crystal, symmetry, case, experiment, method, remark, net magnetization [μ_B/atom]
tetragonal MnFe2Pd3, P4/mmm, -, -, SCAN, -, 1.92
B2 iron rhodium, Pm-3m, -, "saturation moment per atom 1.85 μB (CsCl-type, polycrystal, 52.0 at.% Rh; high-temperature ferromagnetic phase, extrapolated to 0 K, magnetization)", DFT (PBEsol), -, 2.09
Cd2V4O9F2, Cm, -, -, PBE+U, -, 0.23
vanadium diselenide, -, freestanding sheet, -, DFT (PBE), -, 0.33
rhombohedral Hf2CoNiSi2, R3m, +1% uniaxial strain along [0001], -, DFT (PBEsol), -, 0.11
hexagonal MnFeAs, P-62m, -, -, DFT (PBE), -, 1.49
tetragonal Fe3CoNi2, P4/mmm, "+2% biaxial strain in the (001) plane, other dimensions held", -, DFT (PBEsol), -, 1.83
trigonal MoReS3Se, P3m1, -, -, r²SCAN+rVV10, -, 0.14
hexagonal VMnZnAl9, P-6m2, -, -, DFT (PBE), -, 0.15
TiBiFe2O6, R3, -, -, WC, -, 0.01
tetragonal NiMn, P4/mmm, on the lattice of PtMn, -, DFT (PBEsol), -, 0.00
La2FeTiO6, P4/mmm, at 1.5 GPa, -, DFT (PBE), -, 0.33
trigonal MoVSSe3, P3m1, +1% biaxial strain in the (0001) plane, -, r²SCAN+rVV10, -, 0.16
tetragonal Fe3Co2Ni, P4/mmm, -1.2% biaxial strain in the (001) plane, -, AM05, -, 2.03
orthorhombic W5Co, Cmmm, at 2.5 GPa, -, WC, -, 0.27
NaV2F7, Cmmm, -, -, PBE+U, -, 0.00
orthorhombic Mn2AuPd, Pmmm, -, -, optB86b-vdW, -, 0.00
monoclinic CoFe, P2/c, -, Fe0.5Co0.5 (Pm-3m): saturation moment per atom 2.42 μB (magnetization), DFT-LDA, -, 1.97
epsilon-HFeO2, -, -, -, PBEsol+U, -, 1.25
rhombohedral Sc2AlRuO6, R3, -, -, rSCAN, -, 0.10
cubic ZnFeCr4S8, F-43m, -, -, r2SCAN meta-GGA, not the ground state, 1.14
orthorhombic NaTiNi2F10, Fdd2, -, -, r2SCAN meta-GGA, -, 0.21
orthorhombic CFTS, Fmm2, +3% biaxial strain in the (001) plane, -, DFT (PBEsol), -, 0.00
cubic cobalt, Im-3m, -, saturation moment per atom 1.41 μB (bcc), r2SCAN meta-GGA, -, 1.90